DFT results

PBEsol run on tetragonal Sn3SSeTe (I4mm, no. 107), +2% biaxial strain parallel to (100) finished: mean atomic volume = 28.0 Å³/atom
PBE run on HfTi2VO8 (P2) finished: net spin moment = 0.08 μ_B/atom
LDA run on hexagonal TiAlGeN (P-6m2, no. 187), -3% biaxial strain parallel to (0001) (remark: doubtful: the k-mesh, or the interpolation on it, may be too coarse) finished: near-Fermi-level density of states (DOS, window half-width ≈ 0.2 eV) = 0.329 states/eV per atom
PBEsol run on fluorite magnesium fluoride finished: lowest zone-center optical phonon frequency (negative if imaginary) = 252.8 cm⁻¹
PBE run on monoclinic Al2GaInAs2Sb2 (Pm, no. 6), +2.4% biaxial strain parallel to (001) finished: strain energy = 10.05 meV per atom, average in-plane normal stress (+ tensile, − compressive) = 2.305 GPa
HSE06@PBE run on CuAu-ordered AlGaAs2 (P-4m2) finished: calculated smallest valence-to-conduction band gap at the same k-point = 2.016 eV
LDA run on HgMnTe2 (P-4m2), +1.5% biaxial strain in the (001) plane finished: net spin moment = 0.00 μ_B/atom
PBEsol run on orthorhombic ordered GaP0.25As0.75 (Amm2, no. 38) finished: formation energy from the elements = -0.33 eV per atom
PBE0@PBE run on molybdenum(IV) sulfide (MoS2), freestanding sheet, uniaxial Δa/a_0 = +0.5%, with a the shortest lattice vector finished: IP = 6.47 eV
PET-OMat-S (machine-learned potential) run on orthorhombic Mo2W5 (Fmmm, no. 69), +3% biaxial strain parallel to (001) finished: strain energy = 40.27 meV per atom, average in-plane normal stress (+ tensile, − compressive) = 12.64 GPa
PBEsol run on rhombohedral Hf2ZnMgO6 (R3, no. 146) finished: CBM effective mass = 0.42 m_0
PBEsol run on Lu2ScAlO6 (I4/m), at 4 GPa finished: calculated band gap = 3.54 eV
PBE run on hexagonal tantalum mononitride (TaN) (P-62m, no. 189) finished: formation energy from the elements = -1.18 eV per atom [observed: TaN (hexagonal): formation enthalpy = -251 kJ/mol (298 K)]
rev-vdW-DF2 run on triclinic Re2O4Cl5 (P1, no. 1), -0.75% biaxial strain parallel to (001) finished: largest single-site spin moment (m_max) = 0.707 μB, strain energy = 0.356 meV per atom, average in-plane normal stress (+ tensile, − compressive) = -0.161 GPa
RPBE run on trigonal Al3GaIn2N6 (P31m, no. 157), uniaxial [0001] strain of -2.4% finished: CBM effective mass = 0.19 m_0
MACE-MPA-0 (machine-learned potential) run on pyrochlore Pt2Y2O7 finished: mean atomic volume = 12.3 Å³/atom
PBEsol run on rhombohedral Cs2GeCl3I3 (R3m, no. 160), uniaxial [0001] strain of +0.75% finished: strain energy = -0.011 meV per atom, stress along the uniaxial loading direction (positive for tension) = 0.119 GPa
SevenNet-0 (machine-learned potential) run on cubic ordered ZnTe0.75Se0.25 (Pm-3m, no. 221) finished: lowest zone-center optical phonon frequency (negative if imaginary) = -98.87 cm⁻¹
MACE-MPA-0+D3(BJ) (machine-learned potential) run on trigonal HfSSe (P3m1, no. 156) finished: mean atomic volume = 22.7 Å³/atom
PBE+D3(BJ) run on W3MoSe4Te3S (Pm), +1.12% shear strain between [100] and [010] finished: hole eff. mass (directional harmonic avg.) = 1.112 m_0, strain energy = 0.608 meV per atom, shear stress = 0.825 GPa
PET-OMAD-S+D3(BJ) (machine-learned potential) run on trigonal ordered Cd0.5Zn0.5S (P3m1, no. 156) finished: mean atomic volume = 21.3 Å³/atom
SevenNet-l3i5 (machine-learned potential) run on Se3O4 (Pmmm) (remark: doubtful: it includes the strain energy of another functional's geometry) finished: formation energy from the elements = -0.14 eV per atom
HSE06@PBE run on monoclinic AlGaO3 (Cm, no. 8), +1.5% biaxial strain parallel to (001) finished: calculated smallest valence-to-conduction band gap at the same k-point = 4.881 eV [observed: AlGaO3 (alloy, R-3c): band gap = 6.45 eV (film, XPS energy-loss onset)]
PBE run on orthorhombic Co2VSc2Si3 (Cmcm, no. 63) finished: formation energy from the elements = -0.70 eV per atom